When hexagonal Cu1 K2 [P6/mmm, no. 191] is calculated with r²SCAN+SOC, the formation energy is 0.54 eV per atom. As measured, Fe3 O3 S2 Sr2 (Pbam) has an ordered moment of 3.75 μB (for Fe, 2 K, neutron powder diffraction). When orthorhombic Fe3 O3 S2 Sr2 [Pbam, no. 55] is calculated with HSE, the largest spin moment on one atom is 3.597 μB. Experimentally, In1 O4 V1 (Cmcm) has a volume of 13.53 Å³/atom (diffraction). We ran HSE on orthorhombic In1 O4 V1 [Cmcm, no. 63] and found that its volume is 13.6 Å³ per atom. When 1T-NbS2 is calculated with r²SCAN+rVV10+SOC, the density of states within about 0.2 eV of the Fermi level is 0.610 states/eV per atom and the mean Fermi velocity is 4.448 10⁵ m/s. We ran r²SCAN on monoclinic O6 U1 V2 [C2/m, no. 12] and found that its volume is 12.0 Å³ per atom. We ran GGA-PBEsol on monoclinic Ba1 Bi1 Cu1 S3 [P21/m, no. 11] (ε_[010] = +0.75%, uniaxial) and found that its energy relative to the unstrained cell is 0.335 meV/atom and its uniaxial stress, positive in tension is 0.628 GPa. We ran PET-OMat-S (machine-learned potential) on tetragonal Al4 Co1 Ni2 Ti1 [P4/mmm, no. 123] and found that its lowest optical phonon at the zone centre (negative if imaginary) is 95.52 cm⁻¹. When trigonal Au2 In2 Sn1 [P3m1, no. 156] is calculated with PBEsol+D3(BJ), the calculated band gap is 0.00 eV.